First-principles data

[DFT (PBE)] NiCoPt2Si4 [Pm, monoclinic]: mean atomic volume = 13.7 Å³/atom
[DFT (PBEsol)] InScY2N4 [C2/m, monoclinic], -2.4% uniaxial strain along [001]: mean atomic volume = 12.9 Å³/atom
[DFT (PBEsol)] Fe3Y [R-3m, rhombohedral], +2% biaxial strain in the (0001) plane: mean atomic volume = 14.6 Å³/atom
[DFT (PBE)] In2BAlN4 [Cm]: mean atomic volume = 12.1 Å³/atom
[DFT-LDA] rock-salt ScP [Fm-3m]: mean atomic volume = 17.7 Å³/atom [lab value: volume = 18.74 Å³/atom (diffraction)]
[DFT (PBE)] Pt3Cd3Ga2 [Pm]: mean atomic volume = 20.0 Å³/atom
[DFT (PBE)] AlFe2Mo [I4/mmm, tetragonal], -4.5% biaxial strain in the (001) plane: mean atomic volume = 12.4 Å³/atom
[DFT (PBEsol)] ZnNiB [Pmn21]: mean atomic volume = 10.5 Å³/atom
[DFT (PBEsol)] ZnHg3MgTe5 [Imm2, orthorhombic]: mean atomic volume = 32.9 Å³/atom
[MACE-MPA-0 (machine-learned potential)] Co6TaGe6 [P6/mmm, hexagonal], +2% uniaxial strain along [1-100]: mean atomic volume = 13.1 Å³/atom
[MACE-MPA-0 (machine-learned potential)] ordered Ge0.5Si0.5O2 [Cmmm, orthorhombic], +1% uniaxial strain along [100]: mean atomic volume = 8.9 Å³/atom
[DFT (PBE)] Cd7MgSe3Te5 [Cm, monoclinic], -0.5% uniaxial strain along [010]: mean atomic volume = 33.4 Å³/atom
[PBE+U] CrScMg4O7 [P63/mmc, hexagonal]: mean atomic volume = 12.0 Å³/atom
[DFT (PBEsol)] T′-CuLa2O4 [I4/mmm, tetragonal], +3.6% uniaxial strain along [110]: mean atomic volume = 14.3 Å³/atom [lab value: unstrained CuLa2O4 (Cmce): volume = 13.58 Å³/atom (diffraction)]
[optB88-vdW] W3MoSe6Te2 [P-6m2]: mean atomic volume = 22.8 Å³/atom
[optB86b-vdW] CuAu-ordered In0.5Ga0.5Sb [P-4m2, tetragonal]: mean atomic volume = 32.3 Å³/atom
[revPBE] BaZrIn6 [P4/mmm], -1% uniaxial strain along [001]: mean atomic volume = 27.8 Å³/atom
[DFT (PBE)] NbHf4N5 [I4/mmm, tetragonal], -1.2% biaxial strain in the (100) plane: mean atomic volume = 11.3 Å³/atom
[DFT-LDA] Ga2AlPAs2 [P3m1]: mean atomic volume = 21.4 Å³/atom
[SevenNet-l3i5+D3(BJ) (machine-learned potential)] orthorhombic tridymite (SiO2) [C2221, orthorhombic], +0.8% uniaxial strain along [100]: mean atomic volume = 14.8 Å³/atom [lab value: unstrained SiO2 (C2221): volume = 15.08 Å³/atom (diffraction)]
[DFT (PBEsol)] 2H-SiC [P63mc, hexagonal], -1.2% uniaxial strain along [1-100]: mean atomic volume = 10.3 Å³/atom [lab value: unstrained SiC (P63mc): volume = 10.34 Å³/atom (diffraction)]
[BLYP] Bi2SnSr [I4/mmm, tetragonal], +1.6% uniaxial strain along [110] (remark: doubtful: it relaxed to a cell whose proportions differ from the given one's by over 8%): mean atomic volume = 37.8 Å³/atom
[MACE-MPA-0 (machine-learned potential)] NaSr2OsS6 [Fm-3m]: mean atomic volume = 23.9 Å³/atom
[DFT (PBEsol)] Ge2ZrHfO6 [Pmm2, orthorhombic]: mean atomic volume = 13.6 Å³/atom
[DFT (PBE)] Au [Fm-3m, cubic]: mean atomic volume = 18.2 Å³/atom [lab value: volume = 16.88 Å³/atom (293 K, diffraction)]
[MACE-MPA-0 (machine-learned potential)] HfCr2CN2 [P3m1, trigonal]: mean atomic volume = 9.4 Å³/atom
[PBE+D3(BJ)] VNb3Se4Te4 [P3m1, trigonal], +1% biaxial strain in the (10-10) plane: mean atomic volume = 22.6 Å³/atom
[MACE-MPA-0 (machine-learned potential)] AlIr [P3m1, trigonal]: mean atomic volume = 14.4 Å³/atom
[DFT (PBEsol)] Nb4W3 [R3m, rhombohedral]: mean atomic volume = 17.1 Å³/atom
[CHGNet 0.3.0 (machine-learned potential)] SiCO4 [P2, monoclinic]: mean atomic volume = 10.0 Å³/atom
[DFT (PBEsol)] ordered Hf1.5Ti0.5N [Amm2, orthorhombic], +1.2% uniaxial strain along [001]: mean atomic volume = 14.4 Å³/atom
[PET-OMat-S+D3(BJ) (machine-learned potential)] ordered Ga0.25Al0.75N [Cm, monoclinic], +2.4% biaxial strain in the (001) plane: mean atomic volume = 11.0 Å³/atom